- YMn₂Ge₂ [I4/mmm, tetragonal]: r2SCAN volumetric mass density 6.31 g/cc, cohesive energy 4.26 eV atom⁻¹; vs experiment: density = 6.63 g/cm³ (ThCr2Si2 type, powder, 293 K, from lattice constants, neutron diffraction)
- malayaite (CaSnSiO₅): HSE06 calculated smallest direct gap 5.51 eV
- orthorhombic calcium hafnium oxide [Pnma, orthorhombic]: r²SCAN+rVV10 mean atomic volume 12.6 Å³ per atom
- GeSi [P-3m1, trigonal]: HSE06 calculated E_gap 0.72 eV; vs experiment: Si0.5Ge0.5 (alloy, amorphous): optical gap = 1.43 eV (film, hydrogenated a-Si,Ge:H, about 50 at.% Ge, magnetron sputtered, Tauc plot)
- E-type gadolinium disilicate [Pnma, orthorhombic]: HSE06, on the structure from r²SCAN, of the electrons alone, at long wavelengths RI 1.754, birefringence δ 0.015
- Zr₃SiC₂ [P6₃/mmc, hexagonal]: r2SCAN G-modulus 121 GPa, Young modulus 296 GPa
- palladseite (Pd₁₇Se₁₅): LDA mean atomic volume 18.1 Å³ per atom; vs experiment: volume = 18.64 Å³/atom (diffraction)
- SrGaPO [R3m]: r²SCAN+rVV10 mean atomic volume 19.7 Å³ per atom
- Gd₂GaAlO₆ [P2₁/c, monoclinic]: HSE06 max. atomic moment 6.87 Bohr magnetons, μ_0M_s 0.00 T, min(E_non-FM) − EFM -1 meV per magnetic atom
- Ca₉Nb₂O₉ [I4/mmm, tetragonal]: r2SCAN B0 119 GPa
- Mg₈MoSn₇Sb₁₅Te [P1, triclinic]: r²SCAN+rVV10 B0 41 GPa
- chalcopyrite magnesium silicon diphosphide, hydrogen interstitial (Hᵢ): r2SCAN ΔV on adding one H atom 4.1 Å3, M_tot(host cell + one H atom) − M_tot(host cell) 0.00 Bohr magnetons
- calcium indium oxide (CaIn₂O₄) [Fd-3m, cubic]: derived from the study of a defect (r²SCAN, against HSE06's band edges), and from the study of self-trapping (r²SCAN, with the carrier's self-interaction removed) reaction energy for replacement of a hole by a proton -1.17 eV
- Ge3Se5 [Pmmn]: r2SCAN B0 28 GPa
- CaMn₂AsN [Cmcm, orthorhombic]: r2SCAN magnetization M 0.00 μB per atom
- (1 0 0)-oriented RbLiO surface [Cmce, orthorhombic]: band alignment in G0W0 (on r²SCAN's bands) ionisation potential of the most stable crystal face from one-shot GW 3.18 eV, electron affinity from one-shot GW -1.88 eV